Simulation summary

formula & space group & case & observed & method & remark & result \\
\hline
AsBInN & R3m & - & - & GGA-PBEsol & - & bulk modulus K 121 GPa \\
In2AlN3 & P-3m1 & - & - & GGA-PBEsol & - & average electron effective mass 0.14 mₑ \\
hexagonal lithium phosphide & - & biaxial ε$_{∥}$ = +2%, (11$\bar{2}$0) plane & - & GGA-PBE & - & calculated band gap E$_{g}$ 0.65 eV \\
TiPdSi & F-43m & - & - & GGA-PBEsol & - & formation energy -0.70 eV atom⁻¹ \\
MgCaO2 & R-3m & - & - & LDA+U & without LO-TO splitting & highest optical phonon frequency at Γ 528 cm^-1 \\
NaSe$_{2}$Ti & R$\bar{3}$m & - & a = 3.695 Å & GGA-PBEsol & - & calculated density 4.675 g/cm³; mean nearest-neighbour distance 2.671 Å; lattice parameter a 3.650 Å; c 21.13 Å; average nearest-neighbor distance at the 3-coordinate Se site 2.590 Å \\
wurtzite aluminum nitride & - & uniaxial strain ∥ [11$\bar{2}$0]: +3% & unstrained AlN (P63mc): volume 10.43 Å³/atom (diffraction) & GGA-PBE & - & volume per atom 10.8 A^3/atom \\
cubic boron arsenide & - & - & band gap 1.83 eV (zincblende, single crystal, UV-Vis transmission) & GW (G0W0 from PBE) & - & calculated band gap E$_{g}$ 1.77 eV \\
2H-silicon carbide & - & +3% equibiaxial strain in (0001), other strain components zero & - & GGA-PBEsol & - & E$_{strained}$ − E$_{unstrained}$ 32.85 meV per atom; ⟨σ$_{∥}$⟩ (tension positive) 16.09 GPa \\
B2 AlPt & Pm$\bar{3}$m & - & - & GGA-PBE & - & DOS near E$_{F}$ (about ±0.2 eV) 0.341 states/eV per atom \\
NaTl-type lithium aluminide & - & uniaxial strain ∥ [111]: -3% & - & PW91 & - & volume per atom 15.7 A^3/atom \\
cubic aluminum antimonide & - & uniaxial strain ∥ [110]: -3% & unstrained AlSb (zincblende, F-43m): bulk modulus 58.2 GPa & GGA-PBEsol & - & bulk modulus K 58 GPa \\
half-Heusler InLiSn & F$\bar{4}$3m & - & a = 6.676 Å (MgAgAs type) & GGA-PBEsol & - & lattice parameter a 6.681 Å; calculated density 5.357 g/cm³; mean nearest-neighbour distance 2.893 Å \\
L12 Cu$_{3}$Pd & Pm$\bar{3}$m & - & - & GGA-PBEsol & without LO-TO splitting & highest optical phonon frequency at Γ 250 cm^-1 \\
AgCuSn & F$\bar{4}$3m & - & - & GGA-PBEsol & - & second-order elastic constant C$_{44}$ 24.77 GPa; direction-averaged ω$_{p}$ 8.316 eV; directionally averaged resistivity–mean free path product 8.457 10⁻¹⁶ Ω m²; ν$_{H}$ 0.384; longitudinal sound velocity v$_{l}$ (polycrystalline) 3.809 km s⁻¹; transverse acoustic velocity v$_{T}$ in polycrystalline form 1.655 km s⁻¹ \\
B2 rhodium aluminide & Pm$\bar{3}$m & uniaxial strain ∥ [111]: -1.5% & - & WC & - & volume per atom 13.2 A^3/atom \\